1. GeF2 [P212121], +4.5% uniaxial strain along [001]: rev-vdW-DF2 atomic volume 16.2 Å³ per atom; vs observed: unstrained GeF2 (P212121): volume = 16.73 Å³/atom (diffraction)
2. hexagonal Ag2 Al1 Cu1 [P-6m2, hexagonal], under an applied pressure of 4 GPa: GGA-PBE calculated electronic band gap 0.00 eV
3. rhombohedral Cd7 S5 Se2 [R3m, rhombohedral]: GGA-PBE formation energy from the elements -0.63 eV atom⁻¹
4. tetragonal Ca6 Cd1 Sr1 [P4/mmm, tetragonal], +1.6% biaxial strain parallel to (001), zero out-of-plane strain: GGA-PBEsol electronic density of states near the Fermi level (within about 0.2 eV) 1.070 states/eV per atom, strain energy Es 2.028 meV atom⁻¹, average in-plane normal stress (+ tensile, − compressive) 0.615 GPa